Computed values

At the DFT-PBEsol level, SnBa$_{2}$S$_{3}$ (space group P$\bar{3}$m1) shows a calculated band gap E$_{g}$ of 1.40 eV.
According to SCAN+rVV10, AgKF$_{6}$ (space group R$\bar{3}$m) (at 1.5 GPa) has a volume per atom of 13.4 Å^3/atom.
At the DFT-PBEsol level, AlGaSrS$_{4}$ (space group P4/nbm) (on the lattice of BaGaAlS4) shows a calculated min. direct gap of 2.810 eV.
At the TASK level, AlIn$_{3}$SbP$_{3}$ (space group Pm) shows a harmonic mean of the directional hole effective masses of 0.243 m_e.
At the DFT-PBEsol level, Hf$_{2}$S (space group P6$_{3}$/mmc) (+2.4% biaxial strain in the (10-10) plane, other dimensions held) (remark: without LO-TO splitting) shows an ω$_{max}$(Γ) of 292 cm⁻¹.
At the DFT-PBEsol level, TiBaO$_{3}$ (space group P2$_{1}$/m) shows an elastic-constant Debye temperature T$_{D}$ of 324.8 K.
At the PET-OMAD-S (machine-learned potential) level, Ga$_{2}$BaSe$_{2}$Te$_{2}$ (space group Cccm) shows a lowest optical-branch frequency at the BZ center (negative for an imaginary mode) of 29.36 cm⁻¹.
At the vdW-DF3-opt2 level, Ti3WAl2 (space group P4/mmm) shows a volume per atom of 16.0 Å^3/atom.
At the DFT-HSE06 level, MgCuAg$_{2}$ (space group Pmm2) shows a density of states within about 0.2 eV of the Fermi energy of 0.227 states/eV per atom, a Fermi-surface average of v$_{F}$ of 12.35 10⁵ m/s, a G$_{Hill}$ of 25.18 GPa, an E$_{VRH}$ of 68.33 GPa, a polycrystalline Poisson's ratio ν (Hill average) of 0.357 and a polycrystalline longitudinal sound velocity of 3.859 km s⁻¹.
At the DFT-r2SCAN level, ScLaO$_{3}$ (space group P6$_{3}$/mmc) shows a volume per atom of 15.1 Å^3/atom. When ScLaO3 (Pnma) is measured, the volume is 13.31 Å³/atom (diffraction).
At the N12 level, hexagonal PdTe shows a lowest optical-branch frequency at the BZ center (negative for an imaginary mode) of 78.42 cm⁻¹.
At the mBJ level, NaCs$_{3}$Se (space group Pm$\bar{3}$m) shows a harmonic mean of the directional hole effective masses of 1.307 m_e.
According to HSE06+D3(BJ), IBr (space group P2$_{1}$/c) (on the lattice of ICl) has a lowest optical-branch frequency at the BZ center (negative for an imaginary mode) of 18.37 cm⁻¹.
At the DFT-r2SCAN level, TiCa$_{4}$SiO$_{8}$ (space group Cmmm) (remark: doubtful) shows a harmonic mean of the directional hole effective masses of 1.394 m_e.
According to DFT-PBEsol, Pt2CuZn (space group I4/mmm) has a volume per atom of 13.6 Å^3/atom.
According to DFT-HSE06, PdCa$_{5}$ (space group P$\bar{6}$2m) has a volume per atom of 34.9 Å^3/atom.
According to DFT-HSE06, GaPtRhMn (space group F$\bar{4}$3m) has an E$_{f}$ of -0.86 eV per atom.
According to DFT-PBEsol, InScSrO$_{4}$ (space group Cmc2$_{1}$) has a volume per atom of 12.9 Å^3/atom.
At the SevenNet-0 (machine-learned potential) level, NiFeSi$_{8}$ (space group Cmmm) shows a B$_{0}$ of 93 GPa.
At the DFT (LDA) level, MnTe$_{2}$ (space group P$\bar{3}$m1) shows a lowest optical-branch frequency at the BZ center (negative for an imaginary mode) of 96.48 cm⁻¹.
According to optB86b-vdW, BiSn$_{6}$Au$_{3}$Sb$_{2}$ (space group C2/m) (-1.5% uniaxial strain along [001]) has a density of states within about 0.4 eV of the Fermi energy of 0.467 states/eV per atom.
According to DFT-HSE06, RuCuAg$_{2}$ (space group I$\bar{4}$m2) has a calculated band gap E$_{g}$ of 0.00 eV.
At the vdW-DF3-opt1 level, CdCaSi (space group P4/nmm) shows an E$_{f}$ of -0.37 eV per atom.
According to DFT-PBEsol, α-VBiPbO$_{5}$ (at 10 GPa) has a largest O–ligand distance in the first coordination shell of 2.140 Å and a volumetric strain of -16.19 %.